We ran MACE-MPA-0 (machine-learned potential) on ZrCuSiP (space group P4/nmm) and found that its enthalpy of formation is -0.7 eV/atom.
When In₆Co (space group P4/mmm) (-2% [100] uniaxial strain) is calculated with DFT-r2SCAN, the volume per atom is 23 Å^3/atom.
When Pt₃Co₃ReMn₂V₃ (space group P1̄) (under biaxial strain of -0.75% in the (100) plane) is calculated with DFT-PBEsol (remark: doubtful), the volume per atom is 12 Å^3/atom.
When La3YLu2O9 (space group P3m1) (-1% biaxial strain in the (10-10) plane) is calculated with SevenNet-0 (machine-learned potential), the strain-induced change in total energy is 0.407 meV atom⁻¹ and the half-trace of the in-plane stress tensor (compression negative) is -0.482 GPa.
When Sn₂LaKO₆ (space group P4/mmm) (-2.4% [100] uniaxial strain) is calculated with MACE-MPA-0 (machine-learned potential), the strain-induced change in total energy is 6.171 meV atom⁻¹ and the σ (uniaxial, tension positive) is -6.111 GPa.
When bixbyite scandium sesquioxide is calculated with revTPSS, the computed lowest direct bandgap is 4.020 eV. Experiment gives Sc2O3 (Ia-3) a band gap of 6.3 eV.
When In₂MgSeSTe₂ (space group Pc) is calculated with r²SCAN+SOC (remark: doubtful: it includes the strain energy of another functional's geometry), the enthalpy of formation is -0.8 eV/atom.
We ran PET-OMat-S (machine-learned potential) on CuBa₂LiP₂ (space group P6̄m2) and found that its B_0 is 48 GPa.
When AuS₂I (space group C222₁) is calculated with DFT (LDA), the m_e* is 0.70 m_e.
When Al₆Sn₄TiHf (space group I4̄2m) is calculated with r²SCAN+D3(BJ)-ATM, the enthalpy of formation is -0.1 eV/atom.
We ran DFT-r2SCAN on Ba₄SbTe₂I (space group F222) and found that its relative energy vs. I4/mmm ordering is 19.18 meV atom⁻¹.
When Mg₂Sr₂SiGe (space group P2₁/m) is calculated with PET-OMAD-S (machine-learned potential) (remark: without LO-TO splitting), the maximum zone-center phonon frequency (no LO-TO splitting) is 283 cm⁻¹.
We ran DFT-PBEsol on Al₃Ga₄As₇ (space group R3) (at 2 GPa) and found that its volume per atom is 22 Å^3/atom.
When Al₄CoLa (space group Cmcm) is calculated with DFT (LDA), the D(E) averaged from about 0.4 eV below to about 0.4 eV above E_F is 0.463 states/eV per atom.
We ran DFT-HSE06 on CaWO4 (space group I41/a) (+2% biaxial strain in the (100) plane) and found that its computed lowest direct bandgap is 5.538 eV.
When ordered SnS₁.₅Se₀.₅ (space group P1̄) (under biaxial strain of -1.2% in the (001) plane) is calculated with rev-vdW-DF2 (remark: doubtful), the directionally averaged hole effective mass (harmonic mean) is 1.341 m_e.
When Ga₄CoMn₃ (space group P4/mmm) (under biaxial strain of +2% in the (110) plane) is calculated with DFT-r2SCAN, the magnetic moment per atom is 1.0 μB per atom.
When PbIn₂Ca (space group P4/mmm) is calculated with DFT-PBEsol, the B_0 is 44 GPa.
We ran DFT-PBEsol on Hg₂ZnAu₂Y₂ (space group P1̄) (P1̄ ordering, 75% unlike pairs) and found that its volume per atom is 21 Å^3/atom.
We ran DFT-PBEsol on Al₅Ag₃IrRu (space group Cm) and found that its enthalpy of formation is -0.3 eV/atom.
When AlB2-type chromium diboride (+2% equibiaxial strain in (0001), other strain components zero) is calculated with PBEsol+DMFT, the largest persistent d-electron local moment in the paramagnet is 0.908 μ_B, the instantaneous d-shell moment (maximum over sites) is 2.078 μ_B and the ratio of the quasiparticle effective mass to the band mass is 2.082.
When GaIn₂Mg₃Ba₃ (space group P6̄2m) is calculated with DFT-r2SCAN, the D(E) averaged from about 0.2 eV below to about 0.2 eV above E_F is 0.865 states/eV per atom.
We ran DFT-PBEsol on RbPbCl₃ (rubidium lead trichloride) (space group R3̄) and found that its enthalpy of formation is -1.5 eV/atom.
When Au₃FeTi₄ (space group P4/mmm) (under biaxial strain of +0.75% in the (110) plane) is calculated with EAM (force field), the volume per atom is 17 Å^3/atom.